Calculated properties

Q: What does r2SCAN+D3(BJ) give for monoclinic ordered Ge₁.₅Si₁.₅N₄ [Cc, no. 9] (at 5 GPa)?
A: The calculated min. direct gap is 4.398 eV.

Q: What does DFT (PBE) give for rhombohedral K1 Nb1 S3 [R3m, no. 160] (+0.75% uniaxial strain along [0001])?
A: The calculated min. direct gap is 1.349 eV.

Q: What does PBEsol0 give for rhombohedral In1 O4 Sc1 Zn1 [R3m, no. 160] (+1.5% biaxial strain in the (0001) plane)?
A: The calculated min. direct gap is 3.977 eV.

Q: What does B3LYP give for YNbO4 [P-4m2]?
A: The calculated min. direct gap is 3.802 eV.
As measured, YNbO4 (monoclinic fergusonite, C2/c) has a band gap of 4.56 eV (powder, 300 K, diffuse reflectance).

Q: What does rev-vdW-DF2 give for a sheet of Cd1 O4 Pb3?
A: The calculated min. direct gap is 1.708 eV.

Q: What does r2SCAN+rVV10 give for trigonal Al4 S2 Se1 Te1 [P3m1, no. 156]?
A: The calculated min. direct gap is 1.667 eV.

Q: What does DFT (PBE) give for delafossite ScAgO2 [R-3m]?
A: The calculated min. direct gap is 2.854 eV.

Q: What does DFT (PBE) give for tetragonal Ba2 Hf1 O6 Zr1 [P4/mmm, no. 123]?
A: The calculated min. direct gap is 3.504 eV.